Simulation summary

Calculations on NiAuAgIn2 (P3m1) (-1% uniaxial strain along [11-20]) with r2SCAN yield an a-axis lattice constant of 4.476 Å, a unit cell dimension c of 5.530 Å, a ρ of 10.36 g/cm3, an average distance from each atom to its closest neighbor of 2.683 Å, a shortest bond length from Ni to its first coordination sphere of 2.611 Å and a distance from Ni to its farthest first-shell neighbor of 3.148 Å.

With rVV10, we obtain for C6H10N22O4 (#2) (P = 1.5 GPa) an average volume per atom of 9.1 Å³/atom. Experimentally, C6H10N22O4 (P-1) at ambient pressure has a volume of 10.11 Å³/atom (173 K, diffraction).

Calculations on Rb2Ag2HfSe4 (#21) (cell parameters taken from Rb2Ag2HfS4) with PBEsol yield a polycrystalline shear modulus in the Voigt-Reuss-Hill approximation of 17.60 GPa, an isotropic Young's modulus in the Voigt–Reuss–Hill (VRH) scheme of 46.09 GPa, a Voigt-Reuss-Hill Poisson ratio ν_VRH of 0.309, a longitudinal sound velocity vl (polycrystalline) of 3.216 km s⁻¹ and a transverse acoustic velocity vT in polycrystalline form of 1.690 km s⁻¹.

With r²SCAN+D3(BJ), we obtain for NbW2MoS8 (Pmm2) (+3.6% shear strain between [001] and [100]) a calculated band-gap energy of 0.00 eV.

Calculations on TiSe5 (#63) (-1.2% biaxial strain parallel to (010)) with r²SCAN+D3(BJ) yield an optical constant n at 589 nm of 2.530, an optical constant n at 193 nm of 1.044 and a 193 nm extinction coefficient of 1.544.

With HSE06, we obtain for Cs2NaBi (P63/mmc) an average volume per atom of 48.7 Å³/atom.

With optB86b-vdW, we obtain for Ti2MnAu9 (P4/mmm) a calculated band-gap energy of 0.00 eV.

With HSE06, we obtain for Cr5Te6Se2 (#12) a magnetic moment per atom of 1.12 μB/atom.

Calculations on CaNiPt3S5O3 (#8) with r2SCAN (remark: not the ground state) yield a maximum spin magnetic moment on a single atom of 1.452 Bohr magnetons.

With r2SCAN, we obtain for Cs2Rb2HgSb2 (#166) (-2% biaxial strain parallel to (0001)) an average electron effective mass of 0.30 m₀.

With PBEsol, we obtain for La4WSe2S (Fmmm) a formation energy per atom of -1.15 eV/atom.

With vdW-DF-C09, we obtain for LiLa2CuO2S2 (#115) (remark: doubtful) an average electron effective mass of 0.51 m₀.

Calculations on CaO2 (#225) with MACE-MPA-0 (machine-learned potential) yield a ΔE (vs. I4/mmm phase) of 401.1 meV atom⁻¹.

Calculations on ordered Mg0.5Cd0.5Se (#115) with PBEsol+D3(BJ) yield an average volume per atom of 26.9 Å³/atom.

With PET-OMat-S (machine-learned potential), we obtain for HfTa4N4 (#87) an elastic tensor component C44 of 116.2 GPa, a Voigt-Reuss-Hill Poisson ratio ν_VRH of 0.296, a longitudinal sound velocity vl (polycrystalline) of 5.649 km s⁻¹, a transverse acoustic velocity vT in polycrystalline form of 3.038 km s⁻¹ and a Debye temperature ΘD from the average sound velocity of 442.3 K.

With r2SCAN, we obtain for Li2PbF6 (#150) an average electron effective mass of 0.96 m₀.

With HSE06, we obtain for Hg4Se2STe (I-42m) a calculated band-gap energy of 0.00 eV.

With AM05, we obtain for Pt2Pb3 (#164) an average volume per atom of 23.8 Å³/atom.

Calculations on KRhF6 (R-3) (-1% biaxial strain in the (10-10) plane) with HSE06 (remark: doubtful: the cells may differ in a second way, such as a distortion that only some of them made, so their differences needn't come from the stated change) yield a calculated band-gap energy of 1.87 eV.

With HSE06, we obtain for Zn4S2SeTe (#6) (-1.6% biaxial strain parallel to (001)) a calculated band-gap energy of 1.61 eV.

With PBEsol+DMFT, we obtain for CrRh2Pb (#139) (cell parameters taken from CrRh2Sn) a maximum long-time d-shell magnetic moment in the paramagnetic phase of 3.339 Bohr magnetons and a maximum equal-time d-shell moment of 3.608 Bohr magnetons.

With r2SCAN, we obtain for Ti6Fe5Al (#71) (P = 4 GPa) a calculated band-gap energy of 0.00 eV.

With HSE06, we obtain for Pb2MgCdSn2Se6 (#5) (under biaxial strain of -1.5% in the (010) plane, other dimensions fixed) a calculated minimum direct energy gap of 0.738 eV, a strain-induced change in total energy of 5.045 meV atom⁻¹ and an average of the two in-plane principal stresses (tension taken as positive) of -2.044 GPa.

Calculations on C10H8BrN3O2 (#11) (-1% biaxial strain parallel to (001)) with r²SCAN+D3(BJ) yield a distance from N to its farthest first-shell neighbor of 1.432 Å.